Q: What does DFT-LDA give for Sc2YAlAs4 in No. 47 (external pressure of 5 GPa)?
A: The density of states within about 0.2 eV of the Fermi level is 0.130 states/eV per atom.

Q: What does DFT (PBE) give for RbPbCl3 in No. 221 (external pressure of 2 GPa)?
A: The lowest optical phonon at the zone centre (negative if imaginary) is -33.63 cm⁻¹.

Q: What does DFT (PBEsol) give for OsRu3As8 in No. 12?
A: The shear modulus (Hill average) is 118.3 GPa, the Young's modulus (Hill average) is 288.8 GPa, the Poisson's ratio (Hill average) is 0.221, the longitudinal speed of sound in a polycrystal is 6.021 km/s and the transverse speed of sound in a polycrystal is 3.605 km/s.

Task: estimate the MACE-MPA-0 (machine-learned potential) result for Nb2O5 in I4/mmm.
Answer: volume 19.4 Å³/atom
As measured, Nb2O5 (C2/c) has a volume of 11.91 Å³/atom (diffraction).

Task: estimate the PBE0 result for In3As2Sb in No. 119.
Answer: calculated smallest direct gap 0.753 eV

Q: What does DFT (PBEsol) give for RhPt3O8 in No. 10?
A: The largest spin moment on one atom is 0.308 μB.

Task: estimate the non-SCC DFTB (tight binding) result for 2H-SiC in No. 186 ((0001) biaxial strain, ε = -1.5%).
Answer: lowest optical phonon at the zone centre (negative if imaginary) 277.6 cm⁻¹

Task: estimate the MACE-MPA-0 (machine-learned potential) result for rhombohedral BiFeO3 in R3c.
Answer: volume 13.1 Å³/atom
Experiment gives BiFeO3 (R3c) a volume of 12.40 Å³/atom (10 K, diffraction).

Task: estimate the SevenNet-l3i5 (machine-learned potential) result for CdZn2S3 in No. 156 (keeping the CdZn2Se3 lattice).
Answer: bulk modulus 29 GPa

Q: What does DFT (PBEsol) give for Mn2Fe2PdNi3 in No. 99 (uniaxial [001] strain of +1.5%)?
A: The lattice constant a is 2.614 Å, the lattice constant c is 13.93 Å, the density is 8.796 g/cm³, the mean distance to the nearest neighbour is 2.503 Å, the shortest distance from Fe to its first shell of neighbours is 2.474 Å and the longest distance from Fe to its first shell of neighbours is 2.648 Å.

Q: What does Tersoff (force field) give for ordered Si0.625Ge0.375 in No. 215 ((111) biaxial strain, ε = +2.4%)?
A: The volume is 21.7 Å³/atom.

Q: What does HSE06@PBE give for Al4Te2SeS in No. 156?
A: The calculated band gap is 1.50 eV.

Q: What does DFT (PBE) give for In2AlP3 in No. 156?
A: The volume is 24.8 Å³/atom.

Q: What does SevenNet-l3i5 (machine-learned potential) give for Nb5Al2C3 in R-3m?
A: The energy of formation is -0.56 eV/atom.

Q: What does PET-MAD-S 1.6 (machine-learned potential) give for CuInTe2 in No. 166 (remark: without LO-TO splitting)?
A: The top optical phonon is 145 cm-1.

Q: What does r²SCAN+SOC give for Ta3NbS7Se in No. 156 ((0001) biaxial strain, ε = +1.5%) (remark: doubtful)?
A: The density of states within about 0.4 eV of the Fermi level is 0.627 states/eV per atom.